r2SCAN meta-GGA predicts that Pd$_{2}$RuZr$_{6}$ (#140) has a formation enthalpy of -0.4 eV atom⁻¹.
HSE06 hybrid DFT predicts that Zn$_{3}$Cs$_{2}$S$_{4}$ (#68) has a calculated smallest direct band-gap energy E$_{g}$,dir of 3.88 eV, a mass density of 4.14 g cm⁻³ and a signed distance to the hull of all other phases (positive above) of -29 meV/atom. Experimentally, Zn3Cs2S4 (Cs2Mn3S4 type, Ibam) has a density of 4.22 g/cm³ (directly measured density).
r2SCAN meta-GGA predicts that CaHfS3 (Pnma) has a volume of 22 Å³/atom.
DFT (PBEsol) predicts that Pt$_{3}$Sr$_{7}$ (#186) has a volume of 33 Å³/atom. Experimentally, Pt3Sr7 (Pnma) has a volume of 34.24 Å³/atom (diffraction).
r2SCAN meta-GGA predicts that Al$_{2}$TlPS$_{6}$ (#97) has a B$_{0}$ of 16 GPa.
r2SCAN meta-GGA gives BaRuSn4 (I4/mcm) a calculated band gap of 0.0 eV.
r²SCAN+U predicts that NaCa3FeO5 (C2/m) has a mass density of 3.68 g cm⁻³ and a signed distance to the hull of all other phases (positive above) of 89 meV/atom.
r2SCAN meta-GGA predicts that Re$_{3}$WHf$_{2}$ (#194) has a formation enthalpy of -0.4 eV atom⁻¹.
r2SCAN meta-GGA gives SrMgTiO4 (Cmc21) a formation enthalpy of -3.2 eV atom⁻¹.
r2SCAN meta-GGA gives Cu$_{2}$LiNaS$_{2}$ (#26) a volume of 19 Å³/atom.
r2SCAN meta-GGA predicts that NiLuGe$_{2}$ (#63) has a mass density of 9.30 g cm⁻³, a signed distance to the hull of all other phases (positive above) of 27 meV/atom, an energy of cohesion of 4.82 eV atom⁻¹ and a DOS at the Fermi level of 0.35 per eV per atom.
HSE06 hybrid DFT gives Ti$_{2}$HfN$_{3}$Cl$_{3}$ (#41) a calculated band gap of 2.0 eV.